{"compound": "monoclinic lanthanum(III) phosphate", "method": "LDA", "cell volume per atom [Å³ per atom]": 12.3, "expt.": "volume 12.66 Å³/atom (diffraction)"}
{"compound": "cubanite (CuFe2S3)", "space_group": "Pnma, No. 62", "method": "MS2", "bulk modulus [GPa]": 68, "expt.": "bulk modulus 55.3 GPa (orthorhombic cubanite, single crystal, 300 K, single-crystal X-ray compression)"}
{"compound": "wadeite-type potassium tetrasilicate", "method": "PBE", "lattice constant a [Å]": 6.705, "expt.": "a = 6.612, c = 9.51 Å (diffraction)"}
{"compound": "O6RbScSe2", "space_group": "P6_3mc, No. 186", "method": "r2SCAN+rVV10", "ΔEf [eV/atom]": -1.93}
{"compound": "filled skutterudite Fe4LaSb12", "method": "AM05", "isotropic modulus of rigidity [GPa]": 61.6, "polycrystalline elastic modulus E [GPa]": 153, "polycrystalline Poisson's ratio ν": 0.239, "elastic constant C11 [GPa]": 214, "elastic constant C12 [GPa]": 39.3, "elastic constant C13 [GPa]": 39.3, "expt.": "shear modulus 57 GPa (skutterudite, 298 K, 99% dense), Young's modulus 141 GPa (skutterudite, 298 K, 99% dense), Poisson's ratio 0.23 (skutterudite, 298 K, 99% dense)"}
{"compound": "InKS2", "space_group": "C2/c, No. 15", "method": "r2SCAN", "ΔEf [eV/atom]": -1.17}
{"compound": "manganese germanium phosphide chalcopyrite", "method": "OFR2", "ΔEf [eV/atom]": -0.14}
{"compound": "spinel cadmium thioindate", "system": "r²SCAN-relaxed geometry", "method": "evGW0", "calculated minimum direct band gap [eV]": 2.66, "expt.": "smallest direct gap 2.62 eV (300 K, absorption)"}
{"compound": "NaH3Se2O6 (sodium trihydrogen selenite)", "space_group": "P2_1/c, No. 14", "method": "r2SCAN", "atomization energy per atom [eV/atom]": 3.58}
{"compound": "Ca2N (calcium subnitride)", "space_group": "R-3m, No. 166", "method": "vdW-DF-cx", "lattice constant a [Å]": 3.563, "lattice constant c [Å]": 19.008, "expt.": "a = 3.62 Å"}
{"compound": "Ba2SmInTe5", "space_group": "Cmc21", "system": "on the r2SCAN+rVV10 structure", "method": "DD-RSH-CAM", "remark": "4f levels left out", "calculated band gap [eV]": 1.60}
{"compound": "1:2 ordered perovskite barium magnesium tantalum oxide", "method": "vdW-DF3-opt2", "calculated band gap [eV]": 3.36}
{"compound": "Cr2GaC (chromium gallium carbide)", "space_group": "P6_3/mmc, No. 194", "method": "r2SCAN", "cell volume per atom [Å³ per atom]": 11.9}
{"compound": "tetragonal potassium acid fluoride", "method": "optB86b-vdW", "cell volume per atom [Å³ per atom]": 13.4, "expt.": "volume 13.68 Å³/atom (diffraction)"}
{"compound": "ZrGeO4 (zirconium orthogermanate)", "space_group": "I4_1/a, No. 88", "method": "r2SCAN+rVV10", "elastic constant C33 [GPa]": 334, "elastic constant C44 [GPa]": 82.3, "elastic constant C66 [GPa]": 107}
{"compound": "Hg3K2S8Sn2", "space_group": "Aea2, No. 41", "system": "after r2SCAN+rVV10 structural relaxation", "method": "r2SCAN0", "calculated band gap [eV]": 3.02, "expt.": "band gap 2.4 eV (α, orthorhombic)"}
{"compound": "rock-salt lead monoselenide", "method": "HSE06", "cell volume per atom [Å³ per atom]": 29.3, "expt.": "volume 28.67 Å³/atom (298 K, diffraction)"}
{"compound": "Co2Na7O6", "space_group": "C2/c, No. 15", "method": "PBEsol", "cell volume per atom [Å³ per atom]": 14.1, "expt.": "volume 14.47 Å³/atom (diffraction)"}
{"compound": "MnWO4", "space_group": "P2/c", "method": "PBE", "electronic part of the relative permittivity (εel)": 7.66, "expt.": "electronic permittivity 5.48 (monoclinic wolframite-type, single crystal, along b, 10 K, polarized infrared reflectivity)"}
{"compound": "Na6Si3OS8", "space_group": "P21/c", "method": "optB88-vdW", "cell volume per atom [Å³ per atom]": 21.8}
{"compound": "α-manganic oxide", "space_group": "Pbca, No. 61", "method": "PBE0", "calculated band gap [eV]": 3.03, "expt.": "Mn2O3 (ζ, perovskite, P-1): band gap 0.45 eV (direct)"}
{"compound": "TaPt3", "space_group": "P21/m", "method": "vdW-DF-cx", "cell volume per atom [Å³ per atom]": 15.4, "expt.": "volume 15.35 Å³/atom (diffraction)"}
{"compound": "GaZr2", "space_group": "I4/mcm, No. 140", "method": "HSE06", "cell volume per atom [Å³ per atom]": 20.4, "expt.": "volume 20.39 Å³/atom (diffraction)"}
{"compound": "TiOCl (titanium(III) oxide chloride)", "space_group": "Pmmn, No. 59", "method": "r2SCAN+D4", "cell volume per atom [Å³ per atom]": 17.1, "expt.": "volume 17.14 Å³/atom (diffraction)"}